DFT results

Calculations on potassium hexafluorogermanate (P-3m1) (uniaxial strain ε = +0.75% along [0001]) with DFT (r2SCAN) yield an effective mass of electrons of 0.68 mₑ.

Calculations on Ge2BiSb3Te8 (Pm) (-0.75% isotropic strain within the (001) plane) with rev-vdW-DF2 yield an E_strained − E_unstrained of 0.779 meV atom⁻¹ and a mean biaxial stress (tension positive) of -0.529 GPa.

Calculations on Fe2SrP4O14 (P-1) with rSCAN (remark: not the ground state) yield a magnetization M of 0.48 μB/atom.

With DFT-PBEsol, we obtain for alpha-cesium chloride (Pm-3m) a mean high-frequency relative permittivity of 2.984, an isotropically averaged refractive index n(λ → ∞) of 1.728 and a birefringence Δn (ne − no) of 0.000. Experimentally, CsCl (Pm-3m) has an electronic permittivity of 2.62 and a refractive index of 1.639 (powder, at 589 nm, grain immersion in white light).

With DFT-PBE, we obtain for Cr4NdC (Cmmm) a cell parameter a of 5.097 Å, a lattice parameter b of 9.336 Å and a lattice parameter c of 6.897 Å.

With hybrid DFT (HSE06), we obtain for TiFeVO5 (Cm) a calculated Eg^dir of 1.921 eV and a highest spin magnetic moment among all atomic sites of 3.726 μ_B.

With DFT-PBEsol, we obtain for ZnCaO2 (R-3m) (remark: without LO-TO splitting) a highest phonon wavenumber at q = 0 (without LO–TO splitting) of 494 cm^-1.

Calculations on HfSnO4 (Pmmn) with GW (G₀W₀@PBE) yield a calculated band gap of 3.25 eV.